First-principles data

Formula  Symmetry  Theory  Remark  Energy of formation [eV/atom]  measured
MoW2S4Se2  P-3m1  rMS-RPBEl  doubtful: it includes the strain energy of another functional's geometry  -0.3  -
Cu2FeSnS4  Fmm2  DFT (PBEsol)  -  -0.4  Cu2FeSnS4 (I-42m): formation enthalpy = -417.3 kJ/mol (298.15 K, calorimetry of reaction from binary sulfides)
CaIrPd  Imma  HSE06 hybrid DFT  -  -0.6  -
RhNi2Cu2Al5  P4mm  PET-OMat-S (machine-learned potential)  -  -0.6  -